Calculated properties

When CsCdF2I [Pmmm] (-0.5% biaxial strain in the (001) plane) is calculated with PBE+D3(BJ), the volume is 27.2 Å³ per atom. When WSnS₃Se [P3m1] ((0001) in-plane biaxial strain of -2%) is calculated with vdW-DF-cx, the density of states within about 0.2 eV of the Fermi energy is 0.314 states/eV per atom. We ran SCAN on Co2GeSi [P4/mmm] and found that its density of states within about 0.2 eV of the Fermi energy is 0.349 states/eV per atom, its ⟨vF⟩ is 5.066 10⁵ m/s, its spin polarization near the Fermi level is -18.27 % and its largest single-site spin moment (m_max) is 0.804 μ_B. When bracewellite (HCrO₂) is calculated with r2SCAN, the net spin moment is 0.75 Bohr magnetons per atom. In the lab, Ba2SiO4 (Pnma) shows a volume of 15.84 Å³/atom (diffraction). When orthorhombic Ba₂SiO₄ [Pnma] is calculated with PET-OMAD-S (machine-learned potential), the volume is 15.7 Å³ per atom. We ran PBE on SmMn₄Cu₅Si₄ [I4/mcm] and found that its a-axis lattice constant is 7.956 Å and its lattice parameter c is 12.03 Å. When IrNi3Si4 [Pm] (+0.75% biaxial strain in the (010) plane) is calculated with r2SCAN, the calculated band gap is 0.00 eV. When HfPtSe₄ [P2/m] ((100) in-plane biaxial strain of -2%) is calculated with PBE+D3(BJ), the a-axis lattice constant is 6.000 Å, the b is 3.666 Å, the lattice parameter c is 5.977 Å, the ρ_calc is 8.716 g cm⁻³, the nearest-neighbor distance averaged over all atoms is 2.570 Å and the min. Se–1NN distance is 2.538 Å. We ran rSCAN on ordered Mg₀.₂₅Zn₀.₇₅S₀.₅Se₀.₅ [P3m1] (under uniaxial strain of +3% in the [1-100] direction) and found that its electron effective mass m* is 0.18 m₀. We ran PET-OMat-S (machine-learned potential) on La₂RuAlO₆ [P4/mmm] and found that its incompressibility is 186 GPa. When AlIn₂Ga₃As₆ [Cm] is calculated with HSE06@PBE, the calculated band gap is 0.79 eV. When Sn₃Si₄Ge₇ [R3m] ((0001) in-plane biaxial strain of -1.6%) is calculated with PBE, the a-axis lattice constant is 4.078 Å, the lattice parameter c is 71.66 Å, the ρ_calc is 4.715 g cm⁻³, the nearest-neighbor distance averaged over all atoms is 2.484 Å, the min. Si–1NN distance is 2.410 Å and the longest Si bond length in the first coordination shell is 2.474 Å. We ran rev-vdW-DF2 on ordered W₀.₅Mo₀.₅SeTe [P-6m2] and found that its formation energy per atom is -0.37 eV atom⁻¹. We ran PBE+D3(BJ) on CuPt-ordered GaSb₀.₅As₀.₅ [R3m] and found that its volume is 26.1 Å³ per atom. We ran PBE on BaNi₂As₄ [Fddd] and found that its formation energy per atom is -0.50 eV atom⁻¹. We ran PBE on TaVS₅ [Pm] and found that its density of states within about 0.2 eV of the Fermi energy is 0.444 states/eV per atom. Experiment gives Ca2Fe2O5 (Pnma) an ordered moment of 4.5 μB (for Fe, 4.2 K). We ran r2SCAN on Ca₂Fe₂O₅ [Cc] and found that its largest single-site spin moment (m_max) is 3.990 μ_B. We ran PBE on Ge2InSbTe5 [Cm] (+4.5% biaxial strain in the (100) plane) and found that its energy relative to the unstrained structure is 19.57 meV/atom and its ⟨σ∥⟩ (tension positive) is 1.840 GPa. When PdAu [R-3m] ((0001) in-plane biaxial strain of -1%) is calculated with EAM (force field), the energy relative to the unstrained structure is 2.317 meV/atom and the ⟨σ∥⟩ (tension positive) is -2.407 GPa. We ran WC on a sheet of SnNiBr₄ and found that its ionization potential is 5.72 eV. We ran PBE0@PBE on MgCdZn2S4 [Pm] and found that its calculated band gap is 3.87 eV. When CuPt-ordered Ga₀.₅Al₀.₅As is calculated with LDA, the lowest zone-center optical phonon frequency (negative if imaginary) is 65.07 1/cm. We ran PBE on WGe₂ [I4/mmm] and found that its lowest zone-center optical phonon frequency (negative if imaginary) is 163.2 1/cm. When ZrTi2O6 [C2] (+1.5% biaxial strain in the (100) plane) is calculated with HSE06, the calculated smallest direct gap is 5.425 eV. We ran rev-vdW-DF2 on PtReSe₄ [P3m1] (under an applied pressure of 4.5 GPa) and found that its volume strain εV is -7.761 %. When Zr₄Si₅P₃ [Pm] (in the Zr₄As₅P₃ lattice) is calculated with LDA, the nearest-neighbor distance averaged over all atoms is 2.582 Å and the d_avg (Si site to first-shell neighbours) is 2.710 Å. We ran PET-OMat-S (machine-learned potential) on Ti5VC4 [P-3m1] and found that its formation energy per atom is -0.67 eV atom⁻¹. We ran PBEsol on K3Mo2O7I [P63/mmc] and found that its C13 is 16.26 GPa, its C33 is 83.21 GPa, its C44 is 4.78 GPa, its νH is 0.351, its polycrystalline longitudinal sound velocity is 3.187 km/s and its polycrystalline shear wave velocity is 1.526 km/s. When ordered Hf₀.₇₅Zr₀.₂₅SSe [P3m1] ((0001) in-plane biaxial strain of +2.4%) is calculated with LDA, the calculated band gap is 0.58 eV. When Ag₂Cu₃PdSn₂ [Pm] is calculated with r2SCAN, the density of states within about 0.2 eV of the Fermi energy is 0.272 states/eV per atom. We ran PBEsol on zinc-blende Sn₀.₅Si₀.₅ ((111) in-plane biaxial strain of -3%) and found that its a-axis lattice constant is 5.908 Å, its ρ_calc is 4.735 g cm⁻³, its nearest-neighbor distance averaged over all atoms is 2.549 Å, its min. Sn–1NN distance is 2.549 Å, its longest Sn bond length in the first coordination shell is 2.587 Å and its strain perpendicular to the (111) plane is 1.525 %. When TaSn₂Se₆ [P-3m1] is calculated with PBE+D3(BJ), the ρ_calc is 6.856 g cm⁻³, the nearest-neighbor distance averaged over all atoms is 2.676 Å, the a-axis lattice constant is 3.705 Å, the lattice parameter c is 18.18 Å and the average Ta-site bond length (6 nearest neighbors) is 2.644 Å.